Computed values

CaAl2Si2O7(OH)2·H2O (Cmcm, no. 63)
functional: DFT (r2SCAN)
volume: 8.9 Å³ per atom
lab value: volume 8.88 Å³/atom (295 K, diffraction)

AuRbS3Zr (P21/m, no. 11)
functional: r2SCAN+rVV10
mean Bader charge (Rb): 0.83 e
mean Bader charge (Au): 0.05 e
mean Bader charge (Zr): 2.19 e
mean Bader charge (S): -1.02 e